DFT results

PBE+D3(BJ) run on AlB5N6 (R32, No. 155) finished: average volume per atom = 9.5 Å³/atom
PET-OMat-S (machine-learned potential) run on h-Al2Ti, uniaxially strained by +1.5% along [001] finished: average volume per atom = 16.0 Å³/atom; vs observed: unstrained Al2Ti (Cmmm): volume 16.09 Å³/atom (diffraction)
PET-MAD-S 1.6 (machine-learned potential) run on Pb2Hf3Ca3C2 (P-4m2, No. 115) finished: average volume per atom = 21.1 Å³/atom
DFT-PBE run on FeScGe (P-62m, No. 189), in the ferromagnetic phase finished: average volume per atom = 16.0 Å³/atom
rigid-ion Morse (force field) run on Ti2ZrBa3O9 (P4/mmm, No. 123) finished: average volume per atom = 13.5 Å³/atom
DFT-PBEsol run on calcite-type chromium orthoborate finished: average volume per atom = 8.5 Å³/atom; vs observed: volume 8.59 Å³/atom (diffraction)
DFT-r2SCAN run on AgAuTe4 (P2/c, No. 13) finished: average volume per atom = 29.4 Å³/atom; vs observed: volume 27.81 Å³/atom (diffraction)
PET-MAD-S 1.6 (machine-learned potential) run on Heusler InAg2La finished: average volume per atom = 23.3 Å³/atom; vs observed: volume 22.90 Å³/atom (diffraction)
Stillinger-Weber (force field) run on ZnHgSeTe (R3m, No. 160) finished: average volume per atom = 28.2 Å³/atom
PBE+D3 run on perovskite sodium magnesium trifluoride (Pnma, No. 62) finished: average volume per atom = 11.8 Å³/atom; vs observed: volume 11.15 Å³/atom (50 K, diffraction)
DFT-PBE run on PbGe3 (R3m, No. 160) finished: average volume per atom = 28.7 Å³/atom
DFT (LDA) run on Mg8S7Se (P3m1, No. 156) finished: average volume per atom = 22.2 Å³/atom
DFT-PBEsol run on CaSr2F6 (Immm, No. 71), +2.4% (001) biaxial strain finished: average volume per atom = 15.4 Å³/atom
r²SCAN+D3(BJ) run on In5Ga3Se8 (P3m1) finished: average volume per atom = 27.6 Å³/atom
DFT-PBEsol run on VTiBe4 (F-43m, No. 216) finished: average volume per atom = 10.3 Å³/atom
DFT-PBE run on PbSi3C2Ge2 (Cmm2, No. 35), uniaxially strained by -2% along [001] finished: average volume per atom = 17.2 Å³/atom